DFT results

| compound | symmetry | functional | result | lab value |
|---|---|---|---|---|
| Fe5Pd | P4/nmm | PET-OMat, harmonic, on a structure that the potential relaxed and DFT didn't | lowest zone-center optical phonon frequency (MLIP, imaginary shown as negative) 58 cm⁻¹; highest zone-centre mode wavenumber from an ML force field neglecting LO/TO splitting 290 cm⁻¹; lowest phonon frequency at cell-doubling wavevectors from a machine-learning potential (negative if imaginary) 29 cm⁻¹; MLIP minimum phonon frequency ω_min (negative if imaginary, otherwise 0) 0 cm⁻¹; maximum phonon frequency (machine-learning potential) 303 cm⁻¹; MLIP-predicted mean phonon wavenumber 200 cm⁻¹ | - |
| CoZrRuO6 | P-31c | PET-OMat, harmonic, on a structure that the potential relaxed and DFT didn't | lowest zone-center optical phonon frequency (MLIP, imaginary shown as negative) 111 cm⁻¹; highest zone-centre mode wavenumber from an ML force field neglecting LO/TO splitting 712 cm⁻¹; lowest phonon frequency at cell-doubling wavevectors from a machine-learning potential (negative if imaginary) 72 cm⁻¹; MLIP minimum phonon frequency ω_min (negative if imaginary, otherwise 0) 0 cm⁻¹; maximum phonon frequency (machine-learning potential) 716 cm⁻¹; MLIP-predicted mean phonon wavenumber 366 cm⁻¹ | - |
| Ni3PdSb3 | Cmcm | a learned potential, harmonic, on a structure that the potential relaxed and DFT didn't | lowest zone-center optical phonon frequency (MLIP, imaginary shown as negative) -27 cm⁻¹; highest zone-centre mode wavenumber from an ML force field neglecting LO/TO splitting 274 cm⁻¹; lowest phonon frequency at cell-doubling wavevectors from a machine-learning potential (negative if imaginary) -36 cm⁻¹; MLIP minimum phonon frequency ω_min (negative if imaginary, otherwise 0) -36 cm⁻¹; maximum phonon frequency (machine-learning potential) 274 cm⁻¹ | - |
| monoclinic InAl₃O₆ | No. 15 | PET-MAD, harmonic, on a structure that the potential relaxed and DFT didn't | lowest zone-center optical phonon frequency (MLIP, imaginary shown as negative) 106 cm⁻¹; highest zone-centre mode wavenumber from an ML force field neglecting LO/TO splitting 819 cm⁻¹; lowest phonon frequency at cell-doubling wavevectors from a machine-learning potential (negative if imaginary) 80 cm⁻¹; MLIP minimum phonon frequency ω_min (negative if imaginary, otherwise 0) 0 cm⁻¹; maximum phonon frequency (machine-learning potential) 907 cm⁻¹; MLIP-predicted mean phonon wavenumber 449 cm⁻¹ | - |
| Ga2Ge3Bi5 | Pm | PET-MAD, harmonic, on a structure that the potential relaxed and DFT didn't | lowest zone-center optical phonon frequency (MLIP, imaginary shown as negative) -28 cm⁻¹; highest zone-centre mode wavenumber from an ML force field neglecting LO/TO splitting 288 cm⁻¹; lowest phonon frequency at cell-doubling wavevectors from a machine-learning potential (negative if imaginary) -28 cm⁻¹; MLIP minimum phonon frequency ω_min (negative if imaginary, otherwise 0) -28 cm⁻¹; maximum phonon frequency (machine-learning potential) 288 cm⁻¹ | - |
| Y2Mg2O5 | P-3m1 | PET-MAD, harmonic, on a structure that the potential relaxed and DFT didn't | lowest zone-center optical phonon frequency (MLIP, imaginary shown as negative) 105 cm⁻¹; highest zone-centre mode wavenumber from an ML force field neglecting LO/TO splitting 582 cm⁻¹; lowest phonon frequency at cell-doubling wavevectors from a machine-learning potential (negative if imaginary) 69 cm⁻¹; MLIP minimum phonon frequency ω_min (negative if imaginary, otherwise 0) 0 cm⁻¹; maximum phonon frequency (machine-learning potential) 655 cm⁻¹; MLIP-predicted mean phonon wavenumber 351 cm⁻¹ | - |
| cubic Bi₈Ni₁₂O₃₇ | No. 195 | a learned potential, harmonic, on a structure that the potential relaxed and DFT didn't | lowest zone-center optical phonon frequency (MLIP, imaginary shown as negative) -40 cm⁻¹; highest zone-centre mode wavenumber from an ML force field neglecting LO/TO splitting 684 cm⁻¹; lowest phonon frequency at cell-doubling wavevectors from a machine-learning potential (negative if imaginary) -61 cm⁻¹; MLIP minimum phonon frequency ω_min (negative if imaginary, otherwise 0) -61 cm⁻¹; maximum phonon frequency (machine-learning potential) 689 cm⁻¹ | - |
| trigonal Al₂N | No. 156 | PET-MAD, harmonic, on a structure that the potential relaxed and DFT didn't | lowest zone-center optical phonon frequency (MLIP, imaginary shown as negative) 58 cm⁻¹; highest zone-centre mode wavenumber from an ML force field neglecting LO/TO splitting 821 cm⁻¹; lowest phonon frequency at cell-doubling wavevectors from a machine-learning potential (negative if imaginary) -21 cm⁻¹; MLIP minimum phonon frequency ω_min (negative if imaginary, otherwise 0) -21 cm⁻¹; maximum phonon frequency (machine-learning potential) 844 cm⁻¹ | - |
| orthorhombic CuIn₂Ge₂N₅ | No. 36 | PET-MAD, harmonic, on a structure that the potential relaxed and DFT didn't | lowest zone-center optical phonon frequency (MLIP, imaginary shown as negative) 65 cm⁻¹; highest zone-centre mode wavenumber from an ML force field neglecting LO/TO splitting 848 cm⁻¹; lowest phonon frequency at cell-doubling wavevectors from a machine-learning potential (negative if imaginary) 44 cm⁻¹; MLIP minimum phonon frequency ω_min (negative if imaginary, otherwise 0) 0 cm⁻¹; maximum phonon frequency (machine-learning potential) 861 cm⁻¹; MLIP-predicted mean phonon wavenumber 384 cm⁻¹ | - |
| Ti2MnFeRuCu | P4/nmm | PET-OMat, harmonic, on a structure that the potential relaxed and DFT didn't | lowest zone-center optical phonon frequency (MLIP, imaginary shown as negative) 15 cm⁻¹; highest zone-centre mode wavenumber from an ML force field neglecting LO/TO splitting 355 cm⁻¹; lowest phonon frequency at cell-doubling wavevectors from a machine-learning potential (negative if imaginary) -35 cm⁻¹; MLIP minimum phonon frequency ω_min (negative if imaginary, otherwise 0) -35 cm⁻¹; maximum phonon frequency (machine-learning potential) 357 cm⁻¹ | - |
| triclinic CuSc₃O₆ | No. 2 | PET-MAD, harmonic, on a structure that the potential relaxed and DFT didn't | lowest zone-center optical phonon frequency (MLIP, imaginary shown as negative) 146 cm⁻¹; highest zone-centre mode wavenumber from an ML force field neglecting LO/TO splitting 683 cm⁻¹; lowest phonon frequency at cell-doubling wavevectors from a machine-learning potential (negative if imaginary) 86 cm⁻¹; MLIP minimum phonon frequency ω_min (negative if imaginary, otherwise 0) 0 cm⁻¹; maximum phonon frequency (machine-learning potential) 704 cm⁻¹; MLIP-predicted mean phonon wavenumber 371 cm⁻¹ | - |
| tetragonal Ni₂Ir₂S₅ | No. 82 | PET-OMat, harmonic, on a structure that the potential relaxed and DFT didn't | lowest zone-center optical phonon frequency (MLIP, imaginary shown as negative) 67 cm⁻¹; highest zone-centre mode wavenumber from an ML force field neglecting LO/TO splitting 415 cm⁻¹; lowest phonon frequency at cell-doubling wavevectors from a machine-learning potential (negative if imaginary) 49 cm⁻¹; MLIP minimum phonon frequency ω_min (negative if imaginary, otherwise 0) 0 cm⁻¹; maximum phonon frequency (machine-learning potential) 416 cm⁻¹; MLIP-predicted mean phonon wavenumber 237 cm⁻¹ | - |
| Cu2MnHfS4 | Pmn21 | PET-OMat, harmonic, on a structure that the potential relaxed and DFT didn't | lowest zone-center optical phonon frequency (MLIP, imaginary shown as negative) -15 cm⁻¹; highest zone-centre mode wavenumber from an ML force field neglecting LO/TO splitting 371 cm⁻¹; lowest phonon frequency at cell-doubling wavevectors from a machine-learning potential (negative if imaginary) -14 cm⁻¹; MLIP minimum phonon frequency ω_min (negative if imaginary, otherwise 0) -15 cm⁻¹; maximum phonon frequency (machine-learning potential) 374 cm⁻¹ | - |
| PdHf2O6 | P321 | PET-MAD, harmonic, on a structure that the potential relaxed and DFT didn't | lowest zone-center optical phonon frequency (MLIP, imaginary shown as negative) 84 cm⁻¹; highest zone-centre mode wavenumber from an ML force field neglecting LO/TO splitting 747 cm⁻¹; lowest phonon frequency at cell-doubling wavevectors from a machine-learning potential (negative if imaginary) 58 cm⁻¹; MLIP minimum phonon frequency ω_min (negative if imaginary, otherwise 0) 0 cm⁻¹; maximum phonon frequency (machine-learning potential) 769 cm⁻¹; MLIP-predicted mean phonon wavenumber 367 cm⁻¹ | - |
| TiSbCO5 | C2/m | PET-MAD, harmonic, on a structure that the potential relaxed and DFT didn't | lowest zone-center optical phonon frequency (MLIP, imaginary shown as negative) 35 cm⁻¹; highest zone-centre mode wavenumber from an ML force field neglecting LO/TO splitting 1599 cm⁻¹; lowest phonon frequency at cell-doubling wavevectors from a machine-learning potential (negative if imaginary) 23 cm⁻¹; MLIP minimum phonon frequency ω_min (negative if imaginary, otherwise 0) 0 cm⁻¹; maximum phonon frequency (machine-learning potential) 1664 cm⁻¹; MLIP-predicted mean phonon wavenumber 445 cm⁻¹ | - |
| monoclinic Sr₂LaCoO₅ | No. 5 | PET-OMat, harmonic, on a structure that the potential relaxed and DFT didn't | lowest zone-center optical phonon frequency (MLIP, imaginary shown as negative) 61 cm⁻¹; highest zone-centre mode wavenumber from an ML force field neglecting LO/TO splitting 579 cm⁻¹; lowest phonon frequency at cell-doubling wavevectors from a machine-learning potential (negative if imaginary) -41 cm⁻¹; MLIP minimum phonon frequency ω_min (negative if imaginary, otherwise 0) -41 cm⁻¹; maximum phonon frequency (machine-learning potential) 580 cm⁻¹ | - |
| Rh2Al2Bi | P-3m1 | PET-MAD, harmonic, on a structure that the potential relaxed and DFT didn't | lowest zone-center optical phonon frequency (MLIP, imaginary shown as negative) 4 cm⁻¹; highest zone-centre mode wavenumber from an ML force field neglecting LO/TO splitting 350 cm⁻¹; lowest phonon frequency at cell-doubling wavevectors from a machine-learning potential (negative if imaginary) 2 cm⁻¹; MLIP minimum phonon frequency ω_min (negative if imaginary, otherwise 0) 0 cm⁻¹; maximum phonon frequency (machine-learning potential) 402 cm⁻¹; MLIP-predicted mean phonon wavenumber 197 cm⁻¹ | - |
| triclinic GeWO₅ | No. 2 | PET-MAD, harmonic, on a structure that the potential relaxed and DFT didn't | lowest zone-center optical phonon frequency (MLIP, imaginary shown as negative) 31 cm⁻¹; highest zone-centre mode wavenumber from an ML force field neglecting LO/TO splitting 1016 cm⁻¹; lowest phonon frequency at cell-doubling wavevectors from a machine-learning potential (negative if imaginary) 15 cm⁻¹; MLIP minimum phonon frequency ω_min (negative if imaginary, otherwise 0) 0 cm⁻¹; maximum phonon frequency (machine-learning potential) 1039 cm⁻¹; MLIP-predicted mean phonon wavenumber 412 cm⁻¹ | - |
| orthorhombic CdBeO₂ | No. 29 | PET-MAD, harmonic, on a structure that the potential relaxed and DFT didn't | lowest zone-center optical phonon frequency (MLIP, imaginary shown as negative) 27 cm⁻¹; highest zone-centre mode wavenumber from an ML force field neglecting LO/TO splitting 996 cm⁻¹; lowest phonon frequency at cell-doubling wavevectors from a machine-learning potential (negative if imaginary) 14 cm⁻¹; MLIP minimum phonon frequency ω_min (negative if imaginary, otherwise 0) 0 cm⁻¹; maximum phonon frequency (machine-learning potential) 1012 cm⁻¹; MLIP-predicted mean phonon wavenumber 420 cm⁻¹ | - |
| monoclinic IrCuSi₂ | No. 11 | PET-MAD, harmonic, on a structure that the potential relaxed and DFT didn't | lowest zone-center optical phonon frequency (MLIP, imaginary shown as negative) 75 cm⁻¹; highest zone-centre mode wavenumber from an ML force field neglecting LO/TO splitting 393 cm⁻¹; lowest phonon frequency at cell-doubling wavevectors from a machine-learning potential (negative if imaginary) -7 cm⁻¹; maximum phonon frequency (machine-learning potential) 418 cm⁻¹ | - |
| monoclinic Zr₂TiN₄ | No. 12 | PET-MAD, harmonic, on a structure that the potential relaxed and DFT didn't | lowest zone-center optical phonon frequency (MLIP, imaginary shown as negative) 81 cm⁻¹; highest zone-centre mode wavenumber from an ML force field neglecting LO/TO splitting 776 cm⁻¹; lowest phonon frequency at cell-doubling wavevectors from a machine-learning potential (negative if imaginary) 55 cm⁻¹; MLIP minimum phonon frequency ω_min (negative if imaginary, otherwise 0) 0 cm⁻¹; maximum phonon frequency (machine-learning potential) 777 cm⁻¹; MLIP-predicted mean phonon wavenumber 387 cm⁻¹ | - |
| trigonal NiZrSnO₆ | No. 150 | PET-MAD, harmonic, on a structure that the potential relaxed and DFT didn't | lowest zone-center optical phonon frequency (MLIP, imaginary shown as negative) 111 cm⁻¹; highest zone-centre mode wavenumber from an ML force field neglecting LO/TO splitting 746 cm⁻¹; lowest phonon frequency at cell-doubling wavevectors from a machine-learning potential (negative if imaginary) 76 cm⁻¹; MLIP minimum phonon frequency ω_min (negative if imaginary, otherwise 0) 0 cm⁻¹; maximum phonon frequency (machine-learning potential) 756 cm⁻¹; MLIP-predicted mean phonon wavenumber 392 cm⁻¹ | - |
| TeO2 | P21/c | a learned potential, harmonic, on a structure that the potential relaxed and DFT didn't | lowest zone-center optical phonon frequency (MLIP, imaginary shown as negative) -216 cm⁻¹; highest zone-centre mode wavenumber from an ML force field neglecting LO/TO splitting 750 cm⁻¹; lowest phonon frequency at cell-doubling wavevectors from a machine-learning potential (negative if imaginary) -182 cm⁻¹; MLIP minimum phonon frequency ω_min (negative if imaginary, otherwise 0) -216 cm⁻¹; maximum phonon frequency (machine-learning potential) 777 cm⁻¹ | TeO2 (P41212): highest zone-centre phonon 786 cm⁻¹ (at 85 K, by Raman scattering, on a single crystal) |
| orthorhombic YCoB₂O₆ | No. 19 | PET-MAD, harmonic, on a structure that the potential relaxed and DFT didn't | lowest zone-center optical phonon frequency (MLIP, imaginary shown as negative) 95 cm⁻¹; highest zone-centre mode wavenumber from an ML force field neglecting LO/TO splitting 1092 cm⁻¹; lowest phonon frequency at cell-doubling wavevectors from a machine-learning potential (negative if imaginary) 58 cm⁻¹; MLIP minimum phonon frequency ω_min (negative if imaginary, otherwise 0) 0 cm⁻¹; maximum phonon frequency (machine-learning potential) 1172 cm⁻¹; MLIP-predicted mean phonon wavenumber 544 cm⁻¹ | - |
| rhombohedral Y₃InN₄ | No. 166 | PET-MAD, harmonic, on a structure that the potential relaxed and DFT didn't | lowest zone-center optical phonon frequency (MLIP, imaginary shown as negative) 88 cm⁻¹; highest zone-centre mode wavenumber from an ML force field neglecting LO/TO splitting 583 cm⁻¹; lowest phonon frequency at cell-doubling wavevectors from a machine-learning potential (negative if imaginary) 46 cm⁻¹; MLIP minimum phonon frequency ω_min (negative if imaginary, otherwise 0) 0 cm⁻¹; maximum phonon frequency (machine-learning potential) 599 cm⁻¹; MLIP-predicted mean phonon wavenumber 286 cm⁻¹ | - |
| tetragonal Cu₂HfO₄ | No. 88 | PET-OMat, harmonic, on a structure that the potential relaxed and DFT didn't | lowest zone-center optical phonon frequency (MLIP, imaginary shown as negative) 125 cm⁻¹; highest zone-centre mode wavenumber from an ML force field neglecting LO/TO splitting 623 cm⁻¹; lowest phonon frequency at cell-doubling wavevectors from a machine-learning potential (negative if imaginary) 74 cm⁻¹; MLIP minimum phonon frequency ω_min (negative if imaginary, otherwise 0) 0 cm⁻¹; maximum phonon frequency (machine-learning potential) 623 cm⁻¹; MLIP-predicted mean phonon wavenumber 321 cm⁻¹ | - |
| tetragonal ZrVGe₂ | No. 129 | PET-OMat, harmonic, on a structure that the potential relaxed and DFT didn't | lowest zone-center optical phonon frequency (MLIP, imaginary shown as negative) 99 cm⁻¹; highest zone-centre mode wavenumber from an ML force field neglecting LO/TO splitting 295 cm⁻¹; lowest phonon frequency at cell-doubling wavevectors from a machine-learning potential (negative if imaginary) 61 cm⁻¹; MLIP minimum phonon frequency ω_min (negative if imaginary, otherwise 0) 0 cm⁻¹; maximum phonon frequency (machine-learning potential) 296 cm⁻¹; MLIP-predicted mean phonon wavenumber 184 cm⁻¹ | - |
| Ga7B3 | P21/m | a learned potential, harmonic, on a structure that the potential relaxed and DFT didn't | lowest zone-center optical phonon frequency (MLIP, imaginary shown as negative) 12 cm⁻¹; highest zone-centre mode wavenumber from an ML force field neglecting LO/TO splitting 1307 cm⁻¹; lowest phonon frequency at cell-doubling wavevectors from a machine-learning potential (negative if imaginary) 6 cm⁻¹; MLIP minimum phonon frequency ω_min (negative if imaginary, otherwise 0) 0 cm⁻¹; maximum phonon frequency (machine-learning potential) 1314 cm⁻¹; MLIP-predicted mean phonon wavenumber 305 cm⁻¹ | - |
| La2TiAu4O2 | I4/mmm | PET-OMat, harmonic, on a structure that the potential relaxed and DFT didn't | lowest zone-center optical phonon frequency (MLIP, imaginary shown as negative) 46 cm⁻¹; highest zone-centre mode wavenumber from an ML force field neglecting LO/TO splitting 407 cm⁻¹; lowest phonon frequency at cell-doubling wavevectors from a machine-learning potential (negative if imaginary) 26 cm⁻¹; MLIP minimum phonon frequency ω_min (negative if imaginary, otherwise 0) 0 cm⁻¹; maximum phonon frequency (machine-learning potential) 442 cm⁻¹; MLIP-predicted mean phonon wavenumber 150 cm⁻¹ | - |
| orthorhombic Sc₃O₄ | No. 63 | PET-MAD, harmonic, on a structure that the potential relaxed and DFT didn't | lowest zone-center optical phonon frequency (MLIP, imaginary shown as negative) -42 cm⁻¹; highest zone-centre mode wavenumber from an ML force field neglecting LO/TO splitting 521 cm⁻¹; lowest phonon frequency at cell-doubling wavevectors from a machine-learning potential (negative if imaginary) 47 cm⁻¹; MLIP minimum phonon frequency ω_min (negative if imaginary, otherwise 0) -42 cm⁻¹; maximum phonon frequency (machine-learning potential) 535 cm⁻¹ | - |
| SnVO2 | Cmcm | PET-OMat, harmonic, on a structure that the potential relaxed and DFT didn't | lowest zone-center optical phonon frequency (MLIP, imaginary shown as negative) 35 cm⁻¹; highest zone-centre mode wavenumber from an ML force field neglecting LO/TO splitting 523 cm⁻¹; lowest phonon frequency at cell-doubling wavevectors from a machine-learning potential (negative if imaginary) 22 cm⁻¹; MLIP minimum phonon frequency ω_min (negative if imaginary, otherwise 0) 0 cm⁻¹; maximum phonon frequency (machine-learning potential) 527 cm⁻¹; MLIP-predicted mean phonon wavenumber 260 cm⁻¹ | - |
| Ga5C4 | P-1 | PET-MAD, harmonic, on a structure that the potential relaxed and DFT didn't | lowest zone-center optical phonon frequency (MLIP, imaginary shown as negative) -35 cm⁻¹; highest zone-centre mode wavenumber from an ML force field neglecting LO/TO splitting 1515 cm⁻¹; lowest phonon frequency at cell-doubling wavevectors from a machine-learning potential (negative if imaginary) -35 cm⁻¹; maximum phonon frequency (machine-learning potential) 1539 cm⁻¹ | - |